Q: What does revPBE0 give for Ga2BiAsO8 in Cmmm?
A: The calculated minimum direct band gap is 2.149 eV.

Task: estimate the r²SCAN+D3(BJ) result for In2GaTeSe2 in P3m1.
Answer: calculated minimum direct band gap 0.492 eV

Q: What does evGW0@r²SCAN give for AgZnGaS3 in Cm?
A: The calculated minimum direct band gap is 2.185 eV.

Q: What does DFT (LDA) give for wurtz-stannite MgCu2SiSe4?
A: The calculated minimum direct band gap is 0.770 eV.

Q: What does hybrid DFT (HSE06) give for Sr2ZnO3 in Immm (on the lattice of Ca2ZnO3)?
A: The calculated minimum direct band gap is 4.963 eV.

Q: What does hybrid DFT (HSE06) give for BSi2As in I-42d (at 1.5 GPa)?
A: The calculated minimum direct band gap is 0.594 eV.

Q: What does hybrid DFT (HSE06) give for InGaN2 in R-3m (under biaxial strain of +1.6% in the (10-10) plane)?
A: The calculated minimum direct band gap is 1.694 eV.
Experiment gives In0.5Ga0.5N (alloy, wurtzite, P63mc) a band gap of 1.75 eV (film, 295 K, optical absorption).

Q: What does hybrid DFT (HSE06) give for BeZn4S4Te in R3m?
A: The calculated minimum direct band gap is 1.256 eV.

Q: What does hybrid DFT (HSE06) give for Li2ThPbSe4 in P2/m?
A: The calculated minimum direct band gap is 2.165 eV.

Task: estimate the hybrid DFT (HSE06) result for Sn2Pb2SSe3 in R3m.
Answer: calculated minimum direct band gap 0.393 eV and harmonic average of the effective mass of holes over crystal directions 0.129 m₀

Q: What does BEEF-vdW give for cubic BAs in F-43m?
A: The calculated minimum direct band gap is 3.285 eV.
Measurements on it find a smallest direct gap of 4.12 eV (298 K, ellipsometry).

Task: estimate the evGW0@r²SCAN result for tetradymite (Bi2Te2S) ([1-100], [0001] shear strain component = +2.25%).
Answer: calculated minimum direct band gap 0.737 eV
When unstrained Bi2Te2S (R-3m) is measured, the band gap is 0.22 eV (polycrystal, from the Seebeck coefficient against temperature).

Task: estimate the r²SCAN+rVV10 result for In4SnO8 in C2/m (-1.6% uniaxial strain along [001]).
Answer: calculated minimum direct band gap 2.080 eV

Task: estimate the DFT-PBEsol result for Ge3TiO8 in Pmmm.
Answer: calculated minimum direct band gap 1.254 eV

Task: estimate the DFT (LDA) result for BaSeBr in Immm (ε_[010] = -3%, uniaxial).
Answer: calculated minimum direct band gap 1.486 eV

Q: What does sX-LDA give for Na2H2ClF3 in Pm (under biaxial strain of +3% in the (001) plane)?
A: The calculated minimum direct band gap is 5.567 eV.

Q: What does GLLB-SC give for solid hydrogen peroxide (HO) in P41212?
A: The calculated minimum direct band gap is 8.112 eV.

Q: What does DFT (LDA) give for cubic MgZrF6?
A: The calculated minimum direct band gap is 7.170 eV.

Task: estimate the hybrid DFT (HSE06) result for CaGa2Se2Te2 in Cccm.
Answer: calculated minimum direct band gap 1.898 eV and harmonic average of the effective mass of holes over crystal directions 0.519 m₀

Task: estimate the WC result for Na3Ba3AsSb2 in P-62m.
Answer: calculated minimum direct band gap 0.635 eV

Q: What does MGGAC give for KTaO3 in Pm-3m (-2.4% uniaxial strain along [001])?
A: The calculated minimum direct band gap is 3.390 eV.
In the lab, unstrained KTaO3 (Pm-3m) shows a smallest direct gap of 4.15 eV (295 K, spectroscopic ellipsometry).

Q: What does mTASK give for In4P2AsSb in R3m (remark: doubtful: the gap is so narrow that the bands may be crossed or inverted)?
A: The calculated minimum direct band gap is 0.087 eV.

Task: estimate the hybrid DFT (HSE06) result for CsLaO2 in P63/mmc.
Answer: calculated minimum direct band gap 4.295 eV

Q: What does SCAN give for ScTaO4 in I-4m2?
A: The calculated minimum direct band gap is 3.472 eV.

Q: What does RS-DDH give for BaSrO4 in Cmmm?
A: The calculated minimum direct band gap is 5.479 eV.

Task: estimate the GLLB-SC result for Rb2HgO2 in I4/mmm (under biaxial strain of -3% in the (110) plane).
Answer: calculated minimum direct band gap 4.654 eV

Q: What does HSE12s give for MgZnGe2As4 in I-4?
A: The calculated minimum direct band gap is 1.245 eV.

Task: estimate the GW (G₀W₀@PBEsol) result for B3PAsSb in P3m1.
Answer: calculated minimum direct band gap 2.142 eV

Q: What does M05-2X give for β-SrCN2?
A: The calculated minimum direct band gap is 7.671 eV.

Task: estimate the DFT (LDA) result for KLaSn2O6 in C2/m.
Answer: calculated minimum direct band gap 2.579 eV

Task: estimate the RS-DDH result for Pb2Ge2STe3 in R3m (+3.6% biaxial strain in the (0001) plane).
Answer: calculated minimum direct band gap 0.994 eV

Q: What does vdW-DF3-opt2 give for GaAl2P3 in Pmn21?
A: The calculated minimum direct band gap is 1.482 eV.